First-principles data

Ca2LaPt2PdGe3 (space group No. 38) / optPBE-vdW / V/N 20.9 Å³ per atom
ordered Ba0.5Sr0.5TlI3 (space group No. 146) / PBEsol+D3 (remark: doubtful: it relaxed to a cell whose proportions differ from the given one's by over 8%) / V/N 44.9 Å³ per atom
Pb3Zn3Se4Te2 (space group P3m1) / PET-OMAD-S (machine-learned potential) / V/N 31.4 Å³ per atom
In2TeS4 (space group No. 12) / HSE06+D3 / V/N 27.4 Å³ per atom
C6H3F3 (space group No. 15) / r2SCAN+D3(BJ)+SOC / V/N 10.7 Å³ per atom; vs lab value: volume 11.65 Å³/atom (233 K, diffraction)
MoCoGe (space group Pnma), at 4 GPa / PBEsol / V/N 12.9 Å³ per atom
ZnFe2O4 (space group No. 141) / PBEsol (remark: doubtful) / V/N 10.4 Å³ per atom; vs lab value: ZnFe2O4 (Fd-3m): volume 10.74 Å³/atom (diffraction)
Y9ZnGa2 (space group Cmmm) / HSE06 / V/N 28.6 Å³ per atom
TiCo (space group Pnma) / HSE06 / V/N 12.9 Å³ per atom
MnRhBi3 (space group No. 65) / r2SCAN / V/N 25.8 Å³ per atom
LaOs2Ga2C (space group No. 123) / PET-OMAD-S (machine-learned potential) / V/N 15.8 Å³ per atom
KVBr6 (space group No. 216) / rSCAN / V/N 33.7 Å³ per atom